According to revTPSS, rhombohedral silver chromium sulfide AgCrS2 in R3m (-4.5% biaxial strain in the (0001) plane) has a calculated energy band gap of 0.24 eV.
At the PBEsol level, orthorhombic titanium vanadium germanide TiVGe4 in F222 (-2.4% biaxial strain in the (001) plane) shows a density of states N(E) averaged over approximately E_F ± 0.2 eV of 0.379 states/eV per atom and an average in-plane stress (σ_xx + σ_yy)/2 (tensile > 0) of -7.100 GPa.
At the PBE+D4 level, zinc-blende InSb in F-43m (+2% biaxial strain in the (111) plane) shows a volume of 36.3 Å³ per atom. Measurements on unstrained InSb (F-43m) find a volume of 33.85 Å³/atom (diffraction).
At the Tersoff (force field) level, trigonal ordered Ge0.625Si0.375 in P3m1 (+1.5% biaxial strain in the (0001) plane) (remark: without LO-TO splitting) shows a highest phonon wavenumber at q = 0 (without LO–TO splitting) of 431 cm⁻¹.